{"formula": "Hf1 N2 W1", "sg": "P-6m2", "case": "uniaxial strain ε = -1.2% along [0001]", "xc": "PBEsol", "density of states within about 0.2 eV of the Fermi level [states/eV per atom]": 0.182, "mean Fermi velocity [10⁵ m/s]": 2.715, "energy relative to the unstrained cell [meV/atom]": 3.069, "uniaxial stress, positive in tension [GPa]": -7.209}
{"formula": "iridium", "xc": "PBE", "density of states within about 0.2 eV of the Fermi level [states/eV per atom]": 0.961, "mean Fermi velocity [10⁵ m/s]": 7.580, "shear modulus (Hill average) [GPa]": 219.5, "Young's modulus (Hill average) [GPa]": 544.9, "elastic constant C11 [GPa]": 585.0, "elastic constant C12 [GPa]": 233.4, "experimental value": "shear modulus = 208.88 GPa (A1 (fcc)), Young's modulus = 520 GPa (fcc), C11 = 599.47 GPa (single crystal, 298 K), C12 = 242 GPa (single crystal, 300 K)"}